DFT results

## HfZr2SiO8 (space group P-42m, no. 111)
r2SCAN results
remark: doubtful: two programs disagree under PBEsol
hole effective mass m_h* harmonically averaged over directions: 3.014 m_e

## CuSnSeS2 (space group C2/m, no. 12)
r2SCAN results
density of states within about 0.2 eV of the Fermi energy: 0.447 states/eV per atom

## ZnZrIrNi (space group F-43m, no. 216), using the MgZrIrNi cell parameters
BLYP+SOC results
remark: doubtful
net magnetization: 0.00 Bohr magnetons per atom

## YNi3Mn2 (space group P6/mmm)
r2SCAN results
remark: without LO-TO splitting
top zone-centre optical mode: 308 cm^-1

## ZnGaSbTe (space group R3m, no. 160)
r2SCAN results
formation energy per atom: -0.37 eV per atom

## ordered Ta0.5Nb1.5Se (space group P4mm, no. 99), -3% isotropic strain within the (001) plane
HSE06+D3(BJ) results
remark: without LO-TO splitting
top zone-centre optical mode: 282 cm^-1

## V6PtGa (space group Pm-3, no. 200)
HISS+SOC results
cell volume per atom: 13.2 Å3/atom

## Nb2C (space group P-3m1), -3.6% uniaxial strain along [0001], other dimensions held
WC results
density of states within about 0.2 eV of the Fermi energy: 0.539 states/eV per atom
average Fermi velocity: 3.232 10⁵ m/s

## ordered Hf0.25Zr0.75C (space group Pm-3m, no. 221)
r2SCAN results
cell volume per atom: 12.9 Å3/atom

## TiMoSb (space group I4mm, no. 107)
vdW-DF3-opt2 results
formation energy per atom: -0.15 eV per atom

## Ag3GaP2O8 (space group C2/m, no. 12), using the Na3GaP2O8 cell parameters
r2SCANh results
computed lowest direct band-gap energy E_dir: 3.512 eV

## HgMoO4 (space group C2/c, no. 15)
r2SCAN+SOC results
cell volume per atom: 13.8 Å3/atom
measured: volume = 13.58 Å³/atom (diffraction)

## Cu2InAlSe3S (space group P1, no. 1)
HISS results
cell volume per atom: 22.2 Å3/atom

## HfTiSe2Te2 (space group P2/m, no. 10)
optB88-vdW results
remark: without LO-TO splitting
top zone-centre optical mode: 235 cm^-1

## CdZn3Se2Te2 (space group Pm), -2.4% biaxial strain in the (010) plane
SOGGA results
computed bandgap energy: 0.59 eV

## Si2ClF5 (space group I4mm, no. 107)
GW (G0W0 from r2SCAN) results
computed bandgap energy: 7.49 eV

## chalcopyrite CdSiAs2, [110]–[001] shear strain: +3%
PBEsol results
energy difference ΔE with respect to the unstrained lattice: 2.925 meV/atom
τ: 1.320 GPa

## Ga6AlAsSb6 (space group Imm2, no. 44)
HISS results
cell volume per atom: 27.5 Å3/atom

## CaNiC (space group P42/mmc, no. 131)
revTPSS results
density of states within about 0.4 eV of the Fermi energy: 0.430 states/eV per atom

## Sr2Ca2Cd2As2SbP (space group Cm, no. 8)
HISS+SOC results
average electron effective mass: 0.15 m_e

## BaCaMo2O8 (space group I-4)
PBEsol results
static dielectric constant ε_0: 12.4

## TiIr7 (space group Fm-3m, no. 225)
GFN1-xTB (tight binding) results
longitudinal sound velocity v_l (polycrystalline): 4.374 km s⁻¹
transverse acoustic velocity v_T in polycrystalline form: 2.627 km s⁻¹
θ_D from the mean sound velocity: 351.1 K

## Si3C (space group P-4m2, no. 115)
GFN1-xTB (tight binding) results
cell volume per atom: 16.0 Å3/atom

## Ca2V2O7 (space group C2/m, no. 12)
PBEsol results
G_VRH: 30.03 GPa
Young's modulus (Voigt–Reuss–Hill average): 79.78 GPa
polycrystalline Poisson's ratio ν (Hill average): 0.329
longitudinal sound velocity v_l (polycrystalline): 6.223 km s⁻¹
transverse acoustic velocity v_T in polycrystalline form: 3.144 km s⁻¹

## Zr2RuIn (space group P4/mmm, no. 123), using the Zr2FeIn cell parameters
PET-OMat-S (machine-learned potential) results
remark: without LO-TO splitting
top zone-centre optical mode: 220 cm^-1

## BaSrZnO2Br2 (space group Cm, no. 8)
PBEsol results
transverse acoustic velocity v_T in polycrystalline form: 1.925 km s⁻¹
θ_D from the mean sound velocity: 226.1 K

## Cs2KInCl6 (space group R-3, no. 148)
PET-OMAD-S (machine-learned potential) results
remark: doubtful: the cell is unstable against strain in DFT
elastic tensor component C11: 21.36 GPa
elastic tensor component C12: 19.83 GPa
elastic tensor component C13: 13.55 GPa
elastic tensor component C33: 22.52 GPa
elastic tensor component C44: -0.61 GPa

## NiAl5 (space group C2/m, no. 12)
mBEEF results
density of states within about 0.2 eV of the Fermi energy: 0.363 states/eV per atom

## PdHgF6 (space group R-3)
B3LYP+SOC results
computed bandgap energy: 3.80 eV

## MgRuAs (space group P4/nmm)
PBEsol results
cell volume per atom: 16.9 Å3/atom

## ScKTe2 (space group P-421m, no. 113)
HSE06 results
computed lowest direct band-gap energy E_dir: 1.478 eV

## YInSTe (space group R3m, no. 160)
HSE06 results
lowest zone-centre optic mode frequency (negative when imaginary): 53.88 cm^-1